Calculated properties

1. Bi2TeO6 [Cmce], (131) surface: HSE06, as a correction to r2SCAN+rVV10 (remark: about 1.8 eV less on a face of like energy; the crystal distorts in a learned potential) ionization energy (HSE06) 7.48 eV, hybrid-functional (HSE06) electron affinity at the most stable facet 4.43 eV
2. RbSbB<sub>2</sub>O<sub>6</sub> [Pmn2<sub>1</sub>, No. 31]: HSE06+D3 atomic volume 13.0 Å³ per atom [measured: RbSbB2O6 (Cc): volume = 12.67 Å³/atom (293 K, diffraction)]
3. LuBiO<sub>4</sub> [P4/nbm, No. 125], interstitial Cl: the study of a defect (r2SCAN, against HSE06's band edges) mid-gap defect formation energy in the most favourable chemical-potential limit 4.35 eV, interstitial formation energy at mid-gap (elemental reference) 2.72 eV
4. V3SiC2 [P63/mmc], dilute B solute: r²SCAN heat of solution of boron on the carbon sublattice -0.14 eV, C-site substitutional solution enthalpy of B at solute saturation 0.74 eV, B_C defect relaxation volume ΔV<sub>rel</sub> 4.1 Å³
5. Ca2Pd3Au4 [Fmmm], (100) surface: r²SCAN work function 4.13 eV
6. Ra2Nb2O7 [Cmcm]: r²SCAN depth of the hole polaron level 1.77 eV, hole self-trapping energy 0.69 eV
7. ZnSnN<sub>2</sub> (zinc tin nitride) [P3m1, No. 156]: r²SCAN E<sub>f</sub> 0.04 eV per atom
8. ordered Ba<sub>1.5</sub>Sr<sub>1.5</sub>SbN [P6<sub>3</sub>/mmc, No. 194]: HSE06 computed band gap 1.38 eV
9. MgMnO<sub>3</sub> ilmenite: HSE06 computed direct band gap 4.24 eV
10. Sc<sub>2</sub>Sb [P4/nmm, No. 129], elements: metals: r²SCAN minimum site-exchange energy of two unlike atoms 4.15 eV
11. Hg3BeTe4 [P-43m], interstitial Cu: r2SCAN+rVV10 ΔV on adding one Cu atom 19.5 Å³, total magnetic moment of the cell with one extra Cu atom relative to the pristine cell 0.00 μ_B
12. BaMn3O6 [P21/c]: r²SCAN computed band gap 0.70 eV
13. Ag<sub>8</sub>Mg<sub>3</sub>Ga<sub>4</sub>IrF<sub>28</sub> [Pm, No. 6]: r²SCAN computed band gap 0.00 eV
14. Mo<sub>5</sub>B<sub>3</sub> [I4/mcm, No. 140], interstitial O: r²SCAN binding energy E<sub>b</sub> of one inserted O atom 0.28 eV, ΔV on adding one O atom 8.1 Å³, total magnetic moment of the cell with one extra O atom relative to the pristine cell 0.00 μ_B
15. shortite Na<sub>2</sub>Ca<sub>2</sub>(CO<sub>3</sub>)<sub>3</sub>: r2SCAN+rVV10 depth of the hole polaron level 2.42 eV, hole self-trapping energy 0.929 eV
16. CaNi5 [P6/mmm], no spin: r²SCAN calculated density 6.97 g/cm3, cohesive energy E<sub>c</sub> 4.27 eV per atom, DOS at the Fermi level 1.229 per eV per atom [measured: CaNi5 (CaCu5 type, P6/mmm): density = 6.61 g/cm³ (calculated from lattice parameters)]
17. LiMnTiO<sub>4</sub> [P4<sub>3</sub>22, No. 95]: r2SCAN+U calculated density 3.89 g/cm3, energy above the convex hull of competing phases 25 meV/atom
18. spiroffite-type Co<sub>2</sub>Te<sub>3</sub>O<sub>8</sub>: PBEsol largest atomic magnetic moment 2.30 μ_B, saturation magnetisation μ_0M_s 0.00 T, E(lowest non-FM order) − E(FM) -64 meV per magnetic atom
19. SnSiTe<sub>3</sub> [P-31m, No. 162]: r2SCAN+rVV10 calculated density 5.59 g/cm3, energy above the convex hull of competing phases -25 meV/atom, cohesive energy E<sub>c</sub> 3.35 eV per atom, DOS at the Fermi level 0.40 per eV per atom
20. Cs<sub>3</sub>CdTe<sub>3</sub> [C2/m, No. 12], neutral Te vacancy defect, under tellurium-rich conditions: r2SCAN+rVV10 E<sub>f</sub> 0.99 eV
21. AgSbTe [C2/m]: rev-vdW-DF2 net magnetic moment μ 0.00 μB/atom
22. Nd2Zr2O7 [Fd-3m]: r²SCAN r2SCAN high-frequency relative permittivity 4.44
23. ScTiSe<sub>4</sub> [P2/m, No. 10]: optB86b-vdW E<sub>exf</sub> per unit area 29.6 meV/Å^2
24. Ag<sub>16</sub>BiCu<sub>8</sub>P<sub>7</sub>S<sub>32</sub> [I-4, No. 82]: r2SCANh computed band gap in the presence of spin-orbit coupling 1.11 eV, calculated density 4.69 g/cm3, energy above the convex hull of competing phases 27 meV/atom